When cubic YHg (Pm-3m) is calculated with WC, the cell volume per atom is 24.7 Å³ per atom. As measured, it has a volume of 24.92 Å³/atom (diffraction).
When NbMoSe3S (P3m1) (+3% biaxial strain in the (0001) plane) is calculated with PBE+D3(BJ), the cell volume per atom is 20.8 Å³ per atom.
When ZrTi3O8 (Pmmm) is calculated with rigid-ion Morse (force field), the cell volume per atom is 11.1 Å³ per atom.
We ran PET-MAD-S 1.6 (machine-learned potential) on tetragonal CdPb2SeTe2 (I4mm) ((001) biaxial strain, ε = +1%) and found that its cell volume per atom is 31.5 Å³ per atom.